First-principles data

HSE06 gives Ba3Dy4O9 [R32] (remark: 4f levels left out) a calculated smallest direct gap of 4.71 eV.
HSE06 predicts that Ca2Ge7O16 [P-4b2] has a calculated smallest direct gap of 5.09 eV and a calculated Eg (with SOC) of 5.06 eV. Experiment gives it an optical gap of 5.5 eV (powder, diffuse reflectance).
HSE06 predicts that GaAlN2 [Pna21] has a calculated smallest direct gap of 4.40 eV, a calculated Eg (with SOC) of 4.40 eV, a density ρ of 4.76 g/cm^3 and a decomposition energy (negative if stable) of 2 meV per atom.
HSE06 gives PSBr [P21/c] a calculated smallest direct gap of 3.25 eV and a calculated Eg (with SOC) of 3.17 eV.
HSE06 predicts that HfTiO4 [P21212] has a calculated smallest direct gap of 4.38 eV, a calculated Eg (with SOC) of 4.38 eV, a density ρ of 7.19 g/cm^3 and a decomposition energy (negative if stable) of 56 meV per atom. Experimentally, HfTiO4 (Pbcn) has a density of 7.21 g/cm³. Experimentally, HfTiO4 (orthorhombic, Pbcn) has an optical gap of 3.42 eV (film, annealed, indirect allowed transition, XPS Hf:Ti 0.38:0.62, optical absorption).
r2SCAN+U predicts that Hf2TiO6 [C2/m] has a calculated smallest direct gap of 3.04 eV.
HSE06+D3 gives BiSbSe3 [Pnma] a calculated smallest direct gap of 1.27 eV, a calculated Eg (with SOC) of 0.86 eV, a density ρ of 7.25 g/cm^3 and a decomposition energy (negative if stable) of -2 meV per atom.
HSE06 gives HgIBr [Cmc21] a calculated smallest direct gap of 2.98 eV and a calculated Eg (with SOC) of 2.70 eV. Experimentally, HgIBr (alloy, Cmc21) has a band gap of 2.7 eV (approximate absorption edge from UV-vis diffuse reflectance).